DFT results

We ran MACE-MPA-0 (machine-learned potential) on HgGaAlO4 in R3m and found that its elastic modulus C44 is 27.90 GPa.
When a zirconium atom occupying a tantalum lattice site (Zr(Ta)) in TiTaSi2 in R-3m, no. 166 (with 25% zirconium) is calculated with GGA-PBE, the electronic density of states near the Fermi level (within about 0.4 eV) is 0.518 states/eV per atom.
We ran SevenNet-0 (machine-learned potential) on ScInN2 in P4/mmm and found that its volume per atom is 12.3 Å³ per atom.
When Cu3Sn(0001) in P63/mmc, no. 194 (8.5 Å thick film) is calculated with vdW-DF-cx, the WF is 4.49 eV.
We ran r2SCAN+rVV10 on MoPt2-type VNi2(001) (7.5 Å thick film) (remark: doubtful: it includes the strain energy of another functional's geometry) and found that its surface formation energy is 3.30 J/m2.
When GeSiO4(100) in Pmn21, no. 31 (8.3 Å thick film) is calculated with GGA-PBEsol, the valence band maximum below the vacuum level is 6.88 eV.
When a neutral carbon-on-nitrogen antisite (C(N)) in Hf3C2N in I4/mmm, no. 139 (30-atom supercell, referenced to the pure elements) is calculated with GGA-PBEsol, the formation energy E_f is 2.01 eV.
We ran GGA-PBE on PdFe in R-3m, no. 166 and found that its electronic density of states near the Fermi level (within about 0.2 eV) is 0.921 states/eV per atom, its mean Fermi velocity ⟨vF⟩ is 3.655 10⁵ m/s, its spin polarisation near the Fermi level is -69.41 % and its maximum atom-resolved spin moment is 2.914 Bohr magnetons. In experiments on PdFe (P4/mmm), the ordered moment is 2.9 μB (for Fe, neutron diffraction).
We ran r²SCAN on Zn2SnGeO6 in Ima2, no. 46 (remark: doubtful: it includes the strain energy of another functional's geometry) and found that its formation energy is -1.61 eV/atom.
We ran LDA on a phosphorus atom occupying a sulfur lattice site (P(S)) (next to 1 Nb and 2 Zr) in HfZrNbS6 in Cm, no. 8 (with 8.33% phosphorus) (remark: doubtful) and found that its electronic density of states near the Fermi level (within about 0.4 eV) is 0.250 states/eV per atom.
We ran r²SCAN on ZnCdAl4Se8 in C2, no. 5 and found that its CdAl2Se4–ZnAl2Se4 mixing energy (I-4 endmembers as reference) is 5.108 meV per atom.
When α-quartz germania(0001) (5.6 Å thick film) is calculated with LDA, the mean nearest-neighbour distance is 1.712 Å, the film thickness measured between the outermost atomic centers is 4.405 Å and the smallest interatomic separation is 1.650 Å.
We ran LDA on ScGe2SbS5 in P3m1, no. 156 and found that its harmonic mean of the directional hole effective masses is 0.506 m_e.
We ran GGA-PBE on a neutral Cd vacancy in CdZn3S4 in P3m1 (32-atom cell) and found that its calculated largest energy gap near the Fermi level is 1.811 eV and its calculated gap between the highest occupied and lowest unoccupied levels is 0.000 eV. When Cd0.25Zn0.75S (alloy, P63mc) is measured, the band gap is 3.2 eV (film, optical absorption).
When NaLiCu2TiSe4 in P-42m, no. 111 is calculated with GGA-PBEsol, the volume per atom is 22.9 Å³ per atom.
When Sn substituting for Al (next to 4 Rh and 4 Ru) in Ru3Rh2Al5 in C2/m (10% Sn) is calculated with GGA-PBEsol, the a-axis lattice constant is 12.73 Å, the length of lattice vector b is 4.249 Å, the unit-cell edge length c is 5.196 Å, the average nearest-neighbor distance at the 8-coordinate dopant site is 2.630 Å and the lattice volume change on a per-atom basis is 2.418 %.
We ran GGA-PBEsol on Sn2SbBr(11-20) in P-6m2, no. 187 (4.3 Å thick film) and found that its mean nearest-neighbour distance is 2.906 Å, its film thickness measured between the outermost atomic centers is 2.252 Å and its smallest interatomic separation is 2.890 Å.
We ran rev-vdW-DF2 on a phosphorus atom occupying a sulfur lattice site (P(S)) (next to 3 Mo) in TaMoS2Se2 in P3m1, no. 156 (biaxial ε∥ = -1.5% on (0001), doping level 1/8) (remark: doubtful) and found that its electronic density of states near the Fermi level (within about 0.4 eV) is 0.476 states/eV per atom.
When AgPd2AuSn2 in P-3m1, no. 164 is calculated with GGA-PBEsol, the volume per atom is 17.6 Å³ per atom.
We ran HSE06@PBE on a neutral oxygen monovacancy (V(O)) in anatase hafnia (30-atom simulation cell) and found that its calculated largest energy gap near the Fermi level is 3.816 eV and its calculated gap between the highest occupied and lowest unoccupied levels is 2.361 eV. In the lab, undoped HfO2 (amorphous) shows a band gap of 5.7 eV (electron energy loss spectroscopy).
We ran rSCAN on the (100) surface of NbWSi4 in C2/m (4.0 Å film) and found that its electronic density of states near the Fermi level (within about 0.2 eV) is 0.804 states/eV per atom.
When the (11-20) surface of layered LiCoO2 in R-3m (5.7 Å film) is calculated with CHGNet 0.3.0 (machine-learned potential), the surface formation energy is 0.79 J/m2.
When an antimony atom occupying a tellurium lattice site (Sb(Te)) in a sheet of tungsten telluride (WTe2) (12.5% Sb-doped, at an in-plane biaxial strain of +1%) is calculated with r²SCAN, the net μ_spin per cell is 0.937 Bohr magnetons and the maximum atom-resolved spin moment is 0.132 Bohr magnetons.
When Ga substituting for Sn in SnSi11 in P-4m2 (1 in 4) is calculated with r²SCAN, the a-axis lattice constant is 3.885 Å, the unit-cell edge length c is 16.66 Å, the average nearest-neighbor distance at the 4-coordinate dopant site is 2.413 Å and the lattice volume change on a per-atom basis is -0.977 %.